compound; space group; case; functional; remark; result; observed
fcc Ni; -; ferromagnetic; PBE; -; "average DOS within approximately ±0.4 eV of the Fermi level 1.448 states/eV per atom; spin polarisation in the vicinity of the Fermi level -65.23 %; highest spin moment of any atom 0.657 μB"; Ni (Fm-3m): ordered moment 0.62 μB (for Ni, neutron scattering)
SiGe; Cm; +3% isotropic strain within the (001) plane; HSE06; -; calculated band gap 0.64 eV; Si0.5Ge0.5 (alloy, amorphous): optical gap 1.43 eV (film, hydrogenated a-Si,Ge:H, about 50 at.% Ge, magnetron sputtered, Tauc plot)
Fe3Co; P4/mmm; -; LDA (VWN); -; net spin moment 2.28 μB/atom; Fe3Co (phase not stated): saturation moment per atom 2.5 μB (approximate peak value of Fe-Co alloys near this composition)
HfZrTa2O8; Pm; -; MACE-MPA-0 (machine-learned potential); -; B0 185 GPa; -
PbSi5C6; P3m1; -; revPBE; doubtful: the gap is so narrow that the bands may be crossed or inverted; calculated lowest direct bandgap 1.474 eV; -
RhCo4Ni2; R3m; +1.5% isotropic strain within the (0001) plane; PBE; -; lattice strain Δd/d0 of the (0001) planes -0.870 %; -
CuPt-ordered In2PAs; -; -; PBEsol; -; volume per atom 26.6 Å³ per atom; -
CsAsF6; R-3; cell parameters taken from RbAsF6; GLLB-SC; -; calculated lowest direct bandgap 9.045 eV; -
Al4PN3; P-43m; -; PBEsol; doubtful; "isotropic shear modulus μ (Hill approximation) 79.31 GPa; Young's modulus (Voigt–Reuss–Hill average) 203.4 GPa; single-crystal elastic constant C11 222.5 GPa; single-crystal elastic constant C12 122.5 GPa; single-crystal elastic constant C44 108.1 GPa; VRH Poisson's ratio 0.282"; -
cubic diamond (C); -; +1.5% uniaxial strain parallel to [001]; non-SCC DFTB (tight binding); -; volume per atom 5.7 Å³ per atom; unstrained C (Fd-3m): volume 5.67 Å³/atom (diffraction)
SnGeO2; Aem2; -; LDA; doubtful: it includes the strain energy of another functional's geometry; enthalpy of formation -1.31 eV per atom; -
NbTiN; Pmn21; cell parameters taken from HfTiN; PBEsol; -; average DOS within approximately ±0.2 eV of the Fermi level 0.587 states/eV per atom; -
hcp K; P63/mmc; -; PET-OMat-S (machine-learned potential); -; ΔE vs. BCC -0.36 meV per atom; -
Ta2W3VC6; Cm; -1% isotropic strain within the (010) plane; PBEsol; -; calculated band gap 0.00 eV; -
low cristobalite (SiO2); -; -; MACE-MPA-0 (machine-learned potential); -; volume per atom 15.5 Å³ per atom; volume 14.40 Å³/atom (338 K, diffraction)
TaNbP2; Imm2; biaxially strained by +2.4% in the (010) plane, cell otherwise fixed; r²SCAN; -; "elastic strain energy 23.95 meV per atom; avg. in-plane stress (+ = tension) 9.813 GPa"; -
Pb3Zr2TiO9; Amm2; -1% biaxial strain in the (001) plane; SevenNet-l3i5+D3(BJ) (machine-learned potential); -; volume per atom 14.0 Å³ per atom; -
GeSiO4; P2; -; PBEsol; -; average Ge-site bond length (4 nearest neighbors) 1.760 Å; -
MnCo3; P-6m2; -; SevenNet-0 (machine-learned potential); -; minimum optical phonon frequency ω_min at the Γ point (imaginary modes negative) 112.8 cm^-1; -
rock-salt ScN; Fm-3m; -2% biaxial strain in the (001) plane; PET-OMat-S (machine-learned potential); -; minimum optical phonon frequency ω_min at the Γ point (imaginary modes negative) 220.2 cm^-1; -
Pb2HfZrO6; P4/mmm; -; LAK; doubtful: it includes the strain energy of another functional's geometry; enthalpy of formation -2.83 eV per atom; -
YLuO3; P3m1; -; PBEsol; doubtful; orientationally averaged effective hole mass (harmonic average) 0.805 m_0; -
MoRu; P4/mmm; -; PW91; -; "average DOS within approximately ±0.2 eV of the Fermi level 1.093 states/eV per atom; average Fermi velocity 5.894 10⁵ m/s"; -
Mn11In4Sn; P2/m; -; PBE; -; net spin moment 0.17 μB/atom; -
Hf2Pb3C3Sn2; R3m; -; LDA; -; "lattice parameter along the a axis 3.454 Å; c 59.05 Å; ρ 10.23 g/cm^3; mean nearest-neighbour distance 2.379 Å; shortest Pb–neighbor distance in the first coordination shell 2.192 Å; maximum first-shell bond length around lead 2.246 Å"; -
CrWVO6; P-421m; +1.2% isotropic strain within the (001) plane; PBEsol; -; "lattice parameter along the a axis 4.652 Å; c 8.651 Å; ρ 6.789 g/cm^3; mean nearest-neighbour distance 1.942 Å; shortest W–neighbor distance in the first coordination shell 1.927 Å; maximum first-shell bond length around tungsten 1.966 Å"; -
Na3GaF6; Fm-3m; -; GW (G0W0 from PBEsol); -; calculated lowest direct bandgap 9.744 eV; -
InGa2As3; Cmc21; -; PBEsol; -; volume per atom 24.4 Å³ per atom; -
Hf2SiGe3N8; Cm; -; PBEsol; -; volume per atom 10.9 Å³ per atom; -
HgMgS2; P3m1; +2% uniaxial strain along [0001]; PBE; doubtful; "ε∞ (isotropic average) 6.602; mean long-wavelength refractive index 2.569"; -
GeBiSbS4; -; sheet, +1.6% biaxial strain in its plane; LDA; -; "elastic strain energy 3.010 meV per atom; mean in-plane 2D stress (positive = tensile) 1.863 N/m"; -
In5AlN3Sb3; Pm; -; PBE; -; average DOS within approximately ±0.4 eV of the Fermi level 0.221 states/eV per atom; -